r²SCAN predicts that AcWN3 (space group R3c, rhombohedral) has an optical dielectric constant calculated with r2SCAN of 10.65.
HSE gives Cu2AlBTe4 (space group I-4, tetragonal) a magnetization M of 0.00 μB/atom.
r²SCAN predicts that CoScTe (space group F-43m, cubic) has a ΔE_f of -0.77 eV atom⁻¹.
r2SCAN+U gives Bi2Mg8O11 (space group P2, monoclinic) a mean atomic volume of 11.4 Å³ per atom.
r2SCAN, with faces that a learned potential relaxed and DFT didn't predicts that Hf8PdZn2Tl2 (space group I4/mmm, tetragonal) has a formation energy of a 5 nm nanoparticle from MLIP-relaxed slabs (no DFT relaxation) of 0.057 eV atom⁻¹.
r²SCAN predicts that BaTi30Tc28 (space group P4/mmm, tetragonal) has a mean atomic volume of 16.1 Å³ per atom.
HSE gives Mo7TeO24 (space group P1, triclinic) a computed band gap of 3.02 eV.
r²SCAN gives Nd3Os4Ge13 (space group Pm-3n, cubic) a bulk elastic modulus of 124 GPa.
r2SCANh gives Sc2Al2C3 (space group R-3m, rhombohedral) a computed lowest direct bandgap of 1.41 eV, a volumetric mass density of 3.55 g/cm^3 and a formation energy ΔE_cp relative to the most competing phases of -49 meV atom⁻¹.
r2SCAN+rVV10 predicts that K2SnCl4·H2O (space group Pnma) has a mean atomic volume of 21.9 Å³ per atom. Experiment gives it a volume of 22.12 Å³/atom (100 K, diffraction).
r²SCAN predicts that bcc V has a ΔE_f of 0.00 eV atom⁻¹.
r²SCAN predicts that the (100) surface of LiAuO2 (space group C2/m) (remark: perhaps lowered by a distortion) has a surface energy γ of 0.38 J/m².
r²SCAN gives a (100)-oriented surface of LiAlHf2N4 (space group Pc, monoclinic) (remark: may be polar) a surface energy γ of 1.65 J/m².
r²SCAN predicts that Mn2SiN3 (space group Cmc21) has a bulk elastic modulus of 166 GPa.
r²SCAN predicts that CoTcN2 (space group P-6m2, hexagonal) has a ΔE_f of 0.01 eV atom⁻¹.
r2SCAN+rVV10 gives SrPdSn2O6 (space group Cmmm, orthorhombic) a bulk elastic modulus of 174 GPa.